Formula, Space group, System, experimental value, Functional, Volume [Å³ per atom]
CdMgPd4Pt4, "C2/m, no. 12", -, -, HSE, 15
HfPbO4, Cmmm, -, -, GGA-PBEsol, 13
SrGeSSe, "P4/mmm, no. 123", -, -, MS2, 26
Mo3CrZrTa, "R3m, no. 160", -, -, GGA-PBEsol, 16
GaInSc2N4, "P3m1, no. 156", under uniaxial strain of +1.6% in the [0001] direction, -, MACE-MPA-0+D3(BJ) (machine-learned potential), 14
MgYScHfO6, R3, -, -, GGA-PBEsol, 12
ScTlF6, "R-3, no. 148", under uniaxial strain of +2.4% in the [0001] direction, -, r²SCAN, 15
MgYB4, "P6/mmm, no. 191", "(1,1) superlattice", -, MS-PBEl, 11
BSF, Amm2, -, -, HSE06+D3, 18
ZnV, "P2_1/m, no. 11", -, -, PET-MAD-S 1.6 (machine-learned potential), 13
3R-AlAgO2, -, -, AlAgO2 (P63/mmc): volume 11.09 Å³/atom (diffraction), DFT-LDA, 11
fcc Ca, Fm-3m, -, "volume 43.63 Å³/atom (299 K, diffraction)", r²SCAN, 43